Calculated properties

Q: What does PBEsol+D3(BJ) give for alpha-NaH2N (Fddd, #70)?
A: The hole effective mass (harmonic mean over directions) is 2.190 mₑ.

Task: estimate the PBE+D3(BJ) result for WTaS2Se2 (P3m1, #156) ((0001) biaxial strain, ε = +1.5%).
Answer: average volume per atom 20 Å^3/atom

Q: What does DFT (r2SCAN) give for Au (Fm-3m) (remark: doubtful)?
A: The G_VRH is 20.77 GPa, the Young's modulus E in the Hill approximation is 59.64 GPa, the Poisson's ratio νH in the Hill approximation is 0.436, the aggregate compressional wave velocity VP is 3.149 km s⁻¹, the isotropic aggregate VS is 1.063 km s⁻¹ and the Debye temperature from elastic wave velocities is 137.9 K.
Experiment gives Au (Fm-3m) a shear modulus of 28.5 GPa (fcc), a Young's modulus of 81 GPa (fcc, 293 K), a Poisson's ratio of 0.42 (hard drawn), a longitudinal speed of sound of 3.24 km/s (polycrystal, 295 K), a transverse speed of sound of 1200 m/s (293 K, hard-drawn) and a Debye temperature of 165 K (fcc, 0 K, calorimetric).

Q: What does r2SCAN+D4 give for trigonal Te?
A: The average volume per atom is 35 Å^3/atom.
In the lab, it shows a volume of 33.99 Å³/atom (diffraction).

Q: What does MACE-MPA-0 (machine-learned potential) give for K4Cl3Br (Pmmm)?
A: The G_VRH is 8.88 GPa, the Young's modulus E in the Hill approximation is 22.81 GPa, the Poisson's ratio νH in the Hill approximation is 0.284, the aggregate compressional wave velocity VP is 3.483 km s⁻¹, the isotropic aggregate VS is 1.912 km s⁻¹ and the Debye temperature from elastic wave velocities is 205.9 K.

Task: estimate the hybrid DFT (HSE06) result for ordered GaAs0.5Sb0.5 (P-4m2, #115) (at p = 2 GPa).
Answer: calculated lowest direct bandgap 0.842 eV
When GaAs0.5Sb0.5 (alloy, F-43m) at ambient pressure is measured, the band gap is 0.81 eV.

Task: estimate the DFT (PBEsol) result for Mo (Im-3m) (-1.2% uniaxial strain along [111]).
Answer: average volume per atom 15 Å^3/atom
When unstrained Mo (Im-3m) is measured, the volume is 15.57 Å³/atom (diffraction).

Q: What does DFT (PBEsol) give for Ag2As2S3Te3 (Cm, #8)?
A: The d_avg (As site to first-shell neighbours) is 2.192 Å.

Task: estimate the r2SCAN+D3(BJ) result for Pt5SSe6Te3 (P3m1) (-0.5% biaxial strain in the (0001) plane).
Answer: DOS within ~0.4 eV of EF 0.314 states/eV per atom, strain-induced change in total energy 0.403 meV/atom and average in-plane stress (tensile positive) -0.719 GPa

Q: What does GW (G0W0@PBEsol) give for SnSi2Ge3 (I-4m2, #119)?
A: The calculated band gap is 0.6 eV.

Task: estimate the DFT (r2SCAN) result for Ti2SrBaO6 (P4mm, #99) ((001) biaxial strain, ε = +0.8%).
Answer: strain-induced change in total energy 1.590 meV/atom and average in-plane stress (tensile positive) 2.548 GPa

Q: What does MACE-MPA-0 (machine-learned potential) give for Mg4GeSiO8 (P3m1)?
A: The G_VRH is 57.22 GPa, the Young's modulus E in the Hill approximation is 145.7 GPa, the C11 is 153.3 GPa, the C12 is 73.49 GPa, the C13 is 58.09 GPa and the C33 is 311.9 GPa.

Q: What does HSE06@PBE give for Sn3PtSe8 (C2/m)?
A: The calculated band gap is 0.9 eV.

Task: estimate the DFT (PBEsol) result for In3GaSbBi3 (Pmm2).
Answer: maximum distance from Bi to its first-shell neighbors 3.133 Å

Task: estimate the DFT (PBEsol) result for SnGeSi2O8 (P2/m).
Answer: calculated band gap 2.0 eV

Task: estimate the DFT (PBEsol) result for ZnCdMg2O4 (P4/mmm, #123).
Answer: heat of formation -1.9 eV per atom

Q: What does SevenNet-l3i5 (machine-learned potential) give for Nb4TlO5F (P4/mmm, #123) (remark: without LO-TO splitting)?
A: The highest-frequency Γ mode without LO–TO splitting is 513 cm-1.

Q: What does rev-vdW-DF2 give for SnI4 (P-43m, #215)?
A: The average volume per atom is 45 Å^3/atom.
As measured, SnI4 (Pa-3) has a volume of 46.07 Å³/atom (diffraction).

Q: What does DFT (PBEsol) give for β-Si3N4 ((11-20) biaxial strain, ε = +1.5%)?
A: The electron band mass is 0.50 mₑ.
Measurements on Si3N4 (amorphous) find an electron mass of 0.5 m_e (film, approximate value).

Q: What does GFN1-xTB (tight binding) give for body-centered cubic Ag?
A: The average volume per atom is 19 Å^3/atom.
In experiments on Ag (Fm-3m), the volume is 17.06 Å³/atom (diffraction).

Q: What does WC give for TiTa2C3 (I4/mmm, #139)?
A: The DOS within ~0.2 eV of EF is 0.315 states/eV per atom.

Q: What does DFT-LDA give for ZrSn4S10 (P-3m1)?
A: The calculated lowest direct bandgap is 1.291 eV.

Q: What does DFT-LDA give for Si3C2Ge (P3m1)?
A: The average volume per atom is 13 Å^3/atom.

Q: What does DFT (PBE) give for Ga2TaSc (Pmn2_1, #31)?
A: The calculated band gap is 0.0 eV.